r2SCAN predicts that Sc2RhIn (space group P4/mmm) has an average volume per atom of 20 Å3/atom. r2SCAN+rVV10 predicts that DyNpPo<sub>4</sub> (space group No. 44) has an average volume per atom of 33 Å3/atom. r2SCAN predicts that Y<sub>2</sub>Pt<sub>3</sub>Al<sub>4</sub>Si (space group No. 115) has an average volume per atom of 18 Å3/atom. Experiment gives CrCl2 (Pnnm) a volume of 23.00 Å³/atom (diffraction). r2SCAN+U gives CrCl<sub>2</sub> (space group No. 14) an average volume per atom of 23 Å3/atom. When BaYb2CuO5 (Pnma) is measured, the volume is 13.28 Å³/atom (diffraction). r2SCAN+U predicts that green phase BaYb<sub>2</sub>CuO<sub>5</sub> has an average volume per atom of 13 Å3/atom. r2SCAN gives Rb2HoYO4 (space group P-3m1) an average volume per atom of 17 Å3/atom. r2SCAN gives Zr<sub>2</sub>Ti<sub>2</sub>BiSb (space group No. 107) an average volume per atom of 21 Å3/atom. r2SCAN gives NbPd<sub>2</sub>Pt (space group No. 139) an average volume per atom of 15 Å3/atom. r2SCAN+rVV10 predicts that SrAgSnTe<sub>3</sub> (space group No. 11) has an average volume per atom of 31 Å3/atom. r2SCAN gives Sc2Zn3Ga (space group Fmmm) an average volume per atom of 17 Å3/atom. r2SCAN gives LiErGe (space group No. 189) an average volume per atom of 20 Å3/atom. r2SCAN gives Sc<sub>12</sub>NiIn<sub>3</sub> (space group No. 123) an average volume per atom of 22 Å3/atom. r2SCAN gives NaRu<sub>2</sub>P<sub>2</sub> (space group No. 139) an average volume per atom of 15 Å3/atom. r2SCAN+rVV10 gives Ra<sub>2</sub>SrCl<sub>6</sub> (space group No. 71) an average volume per atom of 32 Å3/atom. r2SCAN gives Ba3Cu2 (space group P-3m1) an average volume per atom of 36 Å3/atom. r2SCAN gives YPdPtIn (space group No. 186) an average volume per atom of 20 Å3/atom. r2SCAN+rVV10 gives Na3La2PuTe6 (space group C2/m) an average volume per atom of 34 Å3/atom. r2SCAN+rVV10 predicts that C15H11I2MnN3 (space group C2/c) has an average volume per atom of 12 Å3/atom. r2SCAN gives Sr<sub>3</sub>Pd<sub>8</sub>Pt (space group No. 166) an average volume per atom of 19 Å3/atom. r2SCAN+rVV10 gives Zn<sub>2</sub>PaI<sub>8</sub> (space group No. 12) an average volume per atom of 48 Å3/atom. r2SCAN gives BaNi<sub>4</sub>Si<sub>12</sub> (space group No. 204) an average volume per atom of 16 Å3/atom. r2SCAN+rVV10 gives C<sub>19</sub>H<sub>9</sub>F<sub>6</sub>O<sub>3</sub>P (space group No. 167) an average volume per atom of 10 Å3/atom. r2SCAN predicts that Ag<sub>3</sub>ZnGa<sub>6</sub> (space group No. 164) has an average volume per atom of 17 Å3/atom. r2SCAN predicts that EuTiF<sub>6</sub> (space group No. 225) has an average volume per atom of 19 Å3/atom. r2SCAN+rVV10 predicts that CsLiZrBr<sub>6</sub> (space group No. 163) has an average volume per atom of 37 Å3/atom. Experimentally, Na2S (Fm-3m) has a volume of 23.39 Å³/atom (diffraction). r2SCAN gives anticotunnite Na<sub>2</sub>S an average volume per atom of 21 Å3/atom. r2SCAN+U predicts that SrLa<sub>3</sub>Cr<sub>4</sub>O<sub>12</sub> (space group No. 8) has an average volume per atom of 12 Å3/atom. r2SCAN gives ScVP (space group No. 129) an average volume per atom of 15 Å3/atom. r2SCAN predicts that Sc<sub>6</sub>Fe<sub>5</sub>Al<sub>7</sub> (space group No. 193) has an average volume per atom of 17 Å3/atom. r2SCAN gives Na<sub>3</sub>PaNp<sub>3</sub>S<sub>8</sub> (space group No. 166) an average volume per atom of 26 Å3/atom. r2SCAN gives Ca<sub>8</sub>Au<sub>2</sub>Bi (space group No. 12) an average volume per atom of 33 Å3/atom. r2SCAN gives LaMg<sub>3</sub>Sn<sub>2</sub> (space group No. 12) an average volume per atom of 26 Å3/atom.